First-principles data

GdInS2 in R-3m
functional: revPBE0
largest on-site spin moment: 6.861 μ_B

Al2FeMg2S6 in C2/m
functional: DFT-HSE06
largest on-site spin moment: 3.553 μ_B

La2NiSe4 in Fmmm
functional: DFT-HSE06
largest on-site spin moment: 1.311 μ_B

VSe in Cmcm, +3% uniaxial strain along [010]
functional: WC
largest on-site spin moment: 2.054 μ_B

F6Mn2Pb in P-31m
functional: MS-PBEl
largest on-site spin moment: 4.614 μ_B

NiTa2O6 (nickel tantalate) in Cmmm
functional: PBEsol+SOC
remark: not the ground state
largest on-site spin moment: 1.533 μ_B
largest orbital moment magnitude on any atom: 0.168 μ_B
experiment: NiTa2O6 (P42/mnm): ordered moment = 1.93 μB (for Ni, at 2 K, by neutron diffraction, on a powder)

BiCrF6 in R-3
functional: DFT-PBEsol
largest on-site spin moment: 2.643 μ_B

AlF6NiTl in P312
functional: optB88-vdW
largest on-site spin moment: 1.684 μ_B

CrO2Zn in Cmmm
functional: EV93
largest on-site spin moment: 3.485 μ_B

C4H10Br2CuN10 in P-1, at 2 GPa
functional: r²SCAN+D3(BJ)
largest on-site spin moment: 0.585 μ_B

BaMnO6SrZr in F-43m, 120° spin-spiral state
functional: HISS
largest on-site spin moment: 2.625 μ_B
relative total energy (ferromagnetic start = 0): -7.565 meV per Mn atom

BrNdS in P4/nmm
functional: DFT-HSE06
largest on-site spin moment: 2.857 μ_B

Ag2CrFS2 in P-3m1, parallel spin alignment
functional: DFT-r2SCAN
largest on-site spin moment: 2.910 μ_B

AgTi in Pm-3m, at the lattice parameters of TiRu
functional: DFT-PBEsol
largest on-site spin moment: 0.524 μ_B

LaMn7O12 in Im-3
functional: DFT-HSE06
largest on-site spin moment: 3.942 μ_B
experiment: LaMn7O12 (monoclinic quadruple perovskite I2/m, C2/m): ordered moment = 3.86 μB (for Mn, 1.5 K, neutron powder diffraction)

Cr2NiO6Sn in R3, ε_biax = +1.5% in the (11-20) plane
functional: AK13
largest on-site spin moment: 3.002 μ_B

SrCuCrS3 in P21/m, spins parallel
functional: DFT-r2SCAN
largest on-site spin moment: 2.775 μ_B

CuF4Pb in C2/m
functional: WC
remark: doubtful: a missing or small moment may come from starting with too little spin, or none
largest on-site spin moment: 0.000 μ_B

Ba3FeMn2O9 in P3m1
functional: DFT-HSE06
largest on-site spin moment: 3.862 μ_B

Co2Te in Cmcm
functional: HSE06+D3(BJ)
largest on-site spin moment: 1.896 μ_B

trirutile O6Ta2V, ε_biax = +3% in the (001) plane
functional: EV93
remark: not the ground state
largest on-site spin moment: 2.445 μ_B
median energy of optical excitations: 4.247 eV

CdCl6MnNa2 in R3
functional: DFT-r2SCAN
largest on-site spin moment: 4.407 μ_B

BaCr2O5 in Pmmn
functional: DFT-r2SCAN
largest on-site spin moment: 1.592 μ_B

Br4CsF2TlV in I-4m2
functional: TM
largest on-site spin moment: 0.920 μ_B